DFT results

r²SCAN gives fluorite-type uranium dinitride an atomic volume of 12 Å^3/atom. In experiments on it, the volume is 12.40 Å³/atom (diffraction).
GGA-PBEsol gives Cu2Ag3PdSn2 (Pm) an atomic volume of 16 Å^3/atom.
PET-MAD-S 1.6 (machine-learned potential) gives BiRaSbO₆ (C2, #5) an atomic volume of 17 Å^3/atom.
r²SCAN gives ordered Na₀.₅Li₀.₅N₃ (P2/m, #10) an atomic volume of 12 Å^3/atom.
HSE gives CrInCs₂I₆ (Fm3̄m, #225) (remark: not the ground state) an atomic volume of 44 Å^3/atom.
PET-OMat-S (machine-learned potential) predicts that CdSnAsSb (R3m) has an atomic volume of 33 Å^3/atom.
rVV10 predicts that TaHf₃S₂TeSe₅ (Pm, #6) has an atomic volume of 25 Å^3/atom.
HSE gives AlBN₂ (Pc, #7) an atomic volume of 9 Å^3/atom.
r²SCAN predicts that NiPt₃Fe₂ (P4/mmm, #123) has an atomic volume of 14 Å^3/atom.
HSE gives lanthanum orthoantimonate (C2/c, #15) an atomic volume of 14 Å^3/atom.
PET-OMat-S (machine-learned potential) predicts that Ta8Ru (I4/mmm) has an atomic volume of 18 Å^3/atom.
r²SCAN gives CrW (P4/nmm, #129) an atomic volume of 14 Å^3/atom.
HSE gives ordered Zn₀.₅Cd₀.₅Ac₂O₄ (Cmmm, #65) an atomic volume of 16 Å^3/atom.
GGA-PBEsol gives potassium iodate (Pmn2₁, #31) an atomic volume of 17 Å^3/atom. In the lab, KIO3 (P1) shows a volume of 17.78 Å³/atom (diffraction).
PET-OMat-S (machine-learned potential) predicts that In₆Pd₂Rh (P3̄m1, #164) has an atomic volume of 22 Å^3/atom.
LDA predicts that nickel diselenide (P3̄m1, #164) has an atomic volume of 17 Å^3/atom. Experiment gives NiSe2 (Pa-3) a volume of 17.67 Å³/atom (diffraction).
GGA-PBEsol predicts that potassium cyanide (Cc, #9) has an atomic volume of 22 Å^3/atom.
r2SCAN+D3(BJ) gives orthorhombic copper germanate an atomic volume of 12 Å^3/atom. Experiment gives it a volume of 11.95 Å³/atom (diffraction).
PET-MAD-S 1.6+D3(BJ) (machine-learned potential) predicts that InGa5Se5S (Cm) has an atomic volume of 25 Å^3/atom.
r²SCAN predicts that zinc hexafluorotitanate (R3̄, #148) has an atomic volume of 13 Å^3/atom.
vdW-DF-cx predicts that Pt₂Rh₃Ru₂ (C2/m, #12) has an atomic volume of 14 Å^3/atom.
r²SCAN predicts that Ga₃Ag₄ (Cm, #8) has an atomic volume of 17 Å^3/atom.
GGA-PBEsol gives RuLa (P6₃/mmc, #194) an atomic volume of 25 Å^3/atom.
SevenNet-0 (machine-learned potential) gives Cu₂AuPd₂ (Cmcm, #63) an atomic volume of 15 Å^3/atom.
r²SCAN gives ScNaAs₂O₇ (C2, #5) an atomic volume of 13 Å^3/atom.
GGA-PBEsol gives Bi7SbP6Se2 (Cm) an atomic volume of 25 Å^3/atom.
GGA-PBEsol gives Sc4SbTeSe2 (P2/m) an atomic volume of 22 Å^3/atom.
GGA-PBEsol gives Cu₂MnV₆Ti₆ (Fmmm, #69) an atomic volume of 14 Å^3/atom.
PET-OMat-S (machine-learned potential) predicts that Ag2Hg4InGaSe8 (Pm) has an atomic volume of 29 Å^3/atom.
r²SCAN predicts that Rb2PdN2O4Cl2 (Cmce) has an atomic volume of 20 Å^3/atom. Experimentally, it has a volume of 20.71 Å³/atom (diffraction).
PET-MAD-S 1.6 (machine-learned potential) gives Hf2TaNbGe2 (Immm) an atomic volume of 18 Å^3/atom.
SevenNet-0 (machine-learned potential) gives CuTi₆TeSe (P6̄, #174) an atomic volume of 17 Å^3/atom.